RhUS3 (Pnma): theory against experiment

### Volume
| source | value | notes |
|---|---|---|
| r²SCAN | 18.67 Å³/atom | calculated |
| expt. | 18.34 Å³/atom | diffraction |